crystal  symmetry  system  functional  remark  result  experiment
MnPt  P4/mmm  -  DFT (r2SCAN)  -  volume 15 Å³ per atom  volume = 14.66 Å³/atom (diffraction)
KAg3ZrSe2S2  Cmm2  +3% biaxial strain in (001), no Poisson relaxation  GLLB-SC  -  mean electron effective mass 0.32 electron masses  -
GdCu2  Imma  +1.5% (001) biaxial strain  HSEsol  -  computed band gap 0.0 eV  -
CaIn2  P6_3/mmc  +3% (11-20) biaxial strain  DFT (PBEsol)  -  density of states within about 0.2 eV of the Fermi level 0.180 states/eV per atom; energy relative to the unstrained cell 11.31 meV/atom; mean in-plane stress, positive in tension 2.165 GPa  -
SrAu2  P6/mmm  -  vdW-DF  -  bulk modulus 51 GPa  -
Ba2MnB2O6  C2/m  ferromagnetic (010) planes stacked antiferromagnetically  DFT (r2SCAN)  -  density 5.216 g/cm³; mean distance to the nearest neighbour 1.705 Å  -
Ir3Co4  Immm  at a pressure of 3 GPa  BEEF-vdW  -  density of states within about 0.2 eV of the Fermi level 1.382 states/eV per atom; spin polarisation near the Fermi level -11.41 %; largest spin moment on one atom 1.436 μB  -
ScGa3Al3N7  Cm  -  MACE-MPA-0 (machine-learned potential)  -  bulk modulus 164 GPa  -
Fe5Co6Ga  Cmmm  -  MACE-MPA-0 (machine-learned potential)  -  formation energy -0.1 eV per atom  -
Fe2NiSi  P4/mmm  -  WC  -  net magnetic moment 1.1 μB per atom  Fe2NiSi (inverse Heusler, Hg2CuTi type, F-43m): saturation moment per atom = 1.025 μB (SQUID magnetometry)
Ge5Si3C6  Cm  +1% (001) biaxial strain  DFT (PBEsol)  -  density of states within about 0.4 eV of the Fermi level 0.102 states/eV per atom; energy relative to the unstrained cell 1.838 meV/atom; mean in-plane stress, positive in tension 2.786 GPa  -
WSe2  P-6m2  +3% biaxial strain in (0001), no Poisson relaxation  TM  -  hole mass (harmonic mean over directions) 0.843 m_e  WSe2 (monolayer, P63/mmc): hole mass = 0.45 m_e (monolayer, temperature dependence of Shubnikov-de Haas oscillation amplitude)
WAl8  I4/mmm  -  SevenNet-0 (machine-learned potential)  doubtful: it relaxed to a cell whose proportions differ from the given one's by over 8%; without LO-TO splitting  highest zone-center phonon frequency 277 cm⁻¹  -
YMn2C2  I4/mmm  spins alternating (110) planes  DFT (PBEsol)  -  density of states within about 0.4 eV of the Fermi level 0.895 states/eV per atom; largest spin moment on one atom 0.000 μB; energy relative to the ferromagnetic start 11.57 meV per Mn atom  -
C2N2Se3  Pnma  -  DD-r2SCANH  -  computed band gap 3.8 eV  -
Nb2V2C3N  R-3m  -  r2SCAN+SOC  -  density of states within about 0.2 eV of the Fermi level 0.383 states/eV per atom  -